With r2SCAN meta-GGA, we obtain for MnPbS<sub>3</sub> (P6<sub>3</sub>mc, no. 186) a net magnetic moment of 0.6 μB per atom. Calculations on FePd<sub>2</sub>LiO<sub>4</sub> (P4/nmm, no. 129) with r2SCAN meta-GGA yield a net magnetic moment of 0.0 μB per atom. Calculations on NiFe<sub>3</sub>B<sub>2</sub> (Fmm2, no. 42) ([001]–[100] shear strain: +1.12%) with AM05 yield a net magnetic moment of 1.0 μB per atom. Calculations on MnLaPS (P4/nmm, no. 129) with DFT-LDA yield a net magnetic moment of 0.4 μB per atom. Calculations on WMnO4 (Cmmm) (on the lattice of CrMnO4) with DFT (PBE) yield a net magnetic moment of 0.4 μB per atom. Calculations on VWSi<sub>2</sub> (Pmc2<sub>1</sub>, no. 26) (fixed WTiSi<sub>2</sub> cell) with DFT-LDA yield a net magnetic moment of 0.0 μB per atom. With DFT (PBEsol), we obtain for VHf<sub>2</sub>N<sub>3</sub> (Immm, no. 71) (opposite spins on successive (001) layers) a net magnetic moment of 0.0 μB per atom. With DFT (PBEsol), we obtain for PtNi (R-3m, no. 166) a net magnetic moment of 0.5 μB per atom. Experimentally, PtNi (disordered, Fm-3m) has a saturation moment per atom of 0.25 μB (disordered, vibrating sample magnetometer). Calculations on Cu<sub>3</sub>Co (Cmmm, no. 65) (uniaxial strain ε = +2% along [100]) with DFT (PBEsol) yield a net magnetic moment of 0.3 μB per atom. With PBE+U, we obtain for MnCuSbO<sub>4</sub> (Pnma, no. 62) a net magnetic moment of 0.7 μB per atom. With PBE+U, we obtain for PdIrGd<sub>2</sub>Si<sub>2</sub> (Pmc2<sub>1</sub>, no. 26) a net magnetic moment of 2.4 μB per atom. With PBE+D3(BJ), we obtain for ReMo<sub>2</sub>HfS<sub>8</sub> (P3m1, no. 156) a net magnetic moment of 0.0 μB per atom. Calculations on Hf6VSiC4 (P-6m2) with r2SCAN meta-GGA yield a net magnetic moment of 0.1 μB per atom. Calculations on trirutile Ta<sub>2</sub>CoO<sub>6</sub> with r2SCAN meta-GGA yield a net magnetic moment of 0.3 μB per atom. With rev-vdW-DF2, we obtain for MnPS<sub>3</sub> (C2/m, no. 12) (uniaxial strain ε = -1.5% along [100]) a net magnetic moment of 0.0 μB per atom. With DFT (PBE), we obtain for Mn<sub>3</sub>MoO<sub>8</sub> (P2/m, no. 10) (under biaxial strain of -2% in the (001) plane) a net magnetic moment of 0.2 μB per atom. Calculations on Cr<sub>4</sub>ZnMnO<sub>8</sub> (I-4m2, no. 119) with PBE+U yield a net magnetic moment of 0.0 μB per atom. Calculations on Fe2CoPd (P4/mmm) with r2SCAN meta-GGA yield a net magnetic moment of 2.1 μB per atom. Calculations on MnPBr (Pca2<sub>1</sub>, no. 29) (opposite spins on successive (001) layers) with HSEsol yield a net magnetic moment of 0.0 μB per atom. Calculations on AlFe<sub>3</sub>Mo<sub>3</sub>Ge (Pm, no. 6) (under biaxial strain of +0.8% in the (010) plane) with DFT (PBEsol) yield a net magnetic moment of 0.8 μB per atom. Calculations on V<sub>3</sub>WSe<sub>7</sub>Te (P3m1, no. 156) with vdW-DF2 yield a net magnetic moment of 0.2 μB per atom. Calculations on Li2MnO2F (Cc) with DFT (PBEsol) yield a net magnetic moment of 0.7 μB per atom. With DFT (PBEsol), we obtain for KCeIrO4 (I4mm) a net magnetic moment of 0.0 μB per atom. With PBE+U, we obtain for Gd<sub>2</sub>B<sub>4</sub>O<sub>9</sub> (P-1, no. 2) a net magnetic moment of 0.9 μB per atom. With DFT (PBE), we obtain for In<sub>2</sub>NiRhCa<sub>2</sub> (P2<sub>1</sub>/m, no. 11) a net magnetic moment of 0.0 μB per atom. With revPBE, we obtain for CuHgC<sub>2</sub>O<sub>6</sub> (R-3, no. 148) a net magnetic moment of 0.1 μB per atom. Calculations on FeCl<sub>2</sub> (R-3m, no. 166) (under biaxial strain of -0.75% in the (0001) plane) with vdW-DF2 yield a net magnetic moment of 1.3 μB per atom. As measured, unstrained FeCl2 (R-3m) has a saturation moment per atom of 1.467 μB (single crystal, in a saturating field, 4.2 K, saturation magnetisation above the metamagnetic transition). Calculations on SbCo2GaO6 (R3) with r2SCAN meta-GGA yield a net magnetic moment of 0.2 μB per atom. Calculations on V<sub>2</sub>CrInO<sub>8</sub> (C2/m, no. 12) ((001) in-plane biaxial strain of -3%, no out-of-plane cell relaxation) with DFT (PBE) yield a net magnetic moment of 0.2 μB per atom. With DFT-LDA, we obtain for Mn<sub>2</sub>Mg<sub>2</sub>N (P4/mmm, no. 123) (remark: not the ground state) a net magnetic moment of 1.0 μB per atom. With r²SCAN+rVV10, we obtain for V<sub>3</sub>S<sub>4</sub> (C2/m, no. 12) (in the ferromagnetic phase) a net magnetic moment of 0.3 μB per atom. Calculations on Co<sub>5</sub>Ir (Amm2, no. 38) (external pressure of 3 GPa) with vdW-DF yield a net magnetic moment of 1.3 μB per atom.